Computed values

We ran r2SCAN+rVV10 on Mo4Se2TeS5 (Cm) and found that its heat of formation is -0.74 eV/atom.

When Co5Mo (Cmmm) (on the lattice of FeCo5) is calculated with r2SCAN meta-GGA, the density of states N(E) averaged over approximately E_F ± 0.2 eV is 0.899 states/eV per atom, the DOS spin polarization near E_F is -34.52 %, the Voigt–Reuss–Hill shear modulus is 119.3 GPa, the VRH Young's modulus is 309.0 GPa, the largest local magnetic moment (spin contribution) is 1.702 μB and the isotropic Poisson ratio (VRH) is 0.295.

We ran DFT (PBEsol) on Pd5Co (Amm2) and found that its mean atomic volume is 14.1 Å³/atom.

We ran r2SCAN+rVV10 on MnCa2Cl6 (R-3) and found that its Voigt–Reuss–Hill shear modulus is 10.93 GPa, its VRH Young's modulus is 27.71 GPa, its elastic stiffness coefficient c11 is 55.94 GPa, its elastic stiffness coefficient c12 is 15.75 GPa, its elastic stiffness coefficient c13 is 9.35 GPa and its elastic stiffness coefficient c33 is 20.74 GPa.

Measurements on C12H6Se6 (C2/c) at ambient pressure find a volume of 16.01 Å³/atom (295 K, diffraction). We ran PET-OMat-S+D3(BJ) (machine-learned potential) on C12H6Se6 (C2/c) (at 8 GPa) and found that its mean atomic volume is 11.2 Å³/atom.

When Ba2YBiO2Te3 (Cm) (on the lattice of Ba2ScBiO2Te3) is calculated with DFT (PBEsol) (remark: doubtful), the directional harmonic mean hole mass ⟨1/m_h*⟩⁻¹ is 0.590 m₀.

When I3F (Cmc21) is calculated with DFT-LDA, the mean atomic volume is 31.8 Å³/atom.

As measured, unstrained In2Si2O7 (C2/m) has a volume of 11.89 Å³/atom (300 K, diffraction). When In2Si2O7 (C2/m) (-1% uniaxial strain along [001]) is calculated with MACE-MPA-0 (machine-learned potential), the mean atomic volume is 12.4 Å³/atom.